First-principles data

rhombohedral NiCaBr6 [R-3] was studied in hybrid DFT (HSE06), where its atomic volume equals 28 Å³/atom.

trigonal TaSiGe [P3112] (-2.4% axial strain in the [0001] direction) was studied in hybrid DFT (HSE06), where its atomic volume equals 15 Å³/atom.

Within MACE-MPA-0 (machine-learned potential), Fe3Ni2 [P4/mmm] is found to have an atomic volume of 12 Å³/atom.

tetragonal Mg3AuRh4 [P4/mmm] was studied in DFT (r2SCAN), where its atomic volume equals 15 Å³/atom.

NiPtAg4Cu10 [Pm] (-1.5% uniaxial strain along [001]) was studied in DFT (PBEsol), where its atomic volume equals 13 Å³/atom.

monoclinic CdClI [P21/m] was studied in DFT-LDA, where its atomic volume equals 30 Å³/atom.

cubic FeCaSrGeO6 [F-43m] was studied in DFT (r2SCAN), where its atomic volume equals 11 Å³/atom.

ClF [P21/c] was studied in rev-vdW-DF2, where its atomic volume equals 19 Å³/atom.

orthorhombic In3Sc4Se [Cmmm] was studied in DFT (r2SCAN), where its atomic volume equals 24 Å³/atom.

Within DFT (PBEsol), CrSe [I-4m2] is found to have an atomic volume of 20 Å³/atom. Experiment gives CrSe (P63/mmc) a volume of 17.69 Å³/atom (diffraction).

orthorhombic PtTiGeSi [Pmn21] was studied in DFT (r2SCAN), where its atomic volume equals 16 Å³/atom.

Within optB88-vdW, K2CAs2 [C2/m] is found to have an atomic volume of 31 Å³/atom.

ZrPd2Sb [P63/mmc] was studied in MS-B86bl, where its atomic volume equals 19 Å³/atom.

Within DFT (PBEsol), wurtzite ZnTe [P63mc] (-1.5% biaxial strain in the (11-20) plane) is found to have an atomic volume of 27 Å³/atom. When unstrained ZnTe (P63mc) is measured, the volume is 27.59 Å³/atom (diffraction).

Within EAM (force field), γ′-Ni3Al [Pm-3m] (+1% biaxial strain in the (001) plane) is found to have an atomic volume of 11 Å³/atom.

Within WC, hexagonal Bi2ZnHf6 [P-62m] is found to have an atomic volume of 21 Å³/atom.

Within r2SCAN+D3(BJ), monoclinic C5H8Te3 [C2/c] is found to have an atomic volume of 15 Å³/atom.

trigonal Sc2GeTe [P-3m1] was studied in DFT (r2SCAN), where its atomic volume equals 24 Å³/atom.

Within DFT (r2SCAN), trigonal Mo2Nb2CN3 [P3m1] (-2.4% axial strain in the [0001] direction) is found to have an atomic volume of 11 Å³/atom.

Within hybrid DFT (HSE06), tetragonal Ga2Hf3 [P4/mbm] is found to have an atomic volume of 19 Å³/atom.

Within DFT (PBEsol), trigonal Al2Ir3Mn [P-3m1] (at 20 GPa) is found to have an atomic volume of 13 Å³/atom.

Within MACE-MPA-0+D3(BJ) (machine-learned potential), orthorhombic CdAg2GeS2Se2 [Fmm2] is found to have an atomic volume of 24 Å³/atom.

BaTiSe3 [P63/mmc] (-2% uniaxial strain along [0001]) was studied in DFT (PBEsol), where its atomic volume equals 24 Å³/atom.

tetragonal dialuminum tritelluride [I41md] was studied in DFT (PBEsol), where its atomic volume equals 34 Å³/atom.

Within DFT (r2SCAN), monoclinic Mg2CsI5 [C2] is found to have an atomic volume of 46 Å³/atom.

cubic CuPd7 [Fm-3m] was studied in DFT (r2SCAN), where its atomic volume equals 15 Å³/atom.

Within DFT (PBEsol), trigonal Rh2SrBa3O9 [P-3m1] (at 6 GPa) is found to have an atomic volume of 14 Å³/atom.

cubic Mn6LuSe8 [Fm-3m] (+2% axial strain in the [111] direction) was studied in PET-OMat-S (machine-learned potential) (remark: not the ground state), where its atomic volume equals 30 Å³/atom.

rhombohedral Al4HfC5 [R-3m] was studied in DFT (r2SCAN), where its atomic volume equals 10 Å³/atom.

TiNi2Ga [P4/mmm] was studied in BEEF-vdW, where its atomic volume equals 13 Å³/atom. When TiNi2Ga (Fm-3m) is measured, the volume is 12.71 Å³/atom (diffraction).

Within DFT (PBEsol), tetragonal AuZnNi8Mg2 [P-4m2] is found to have an atomic volume of 12 Å³/atom.

Within SevenNet-l3i5 (machine-learned potential), orthorhombic aluminum orthoniobate [P21212] is found to have an atomic volume of 11 Å³/atom.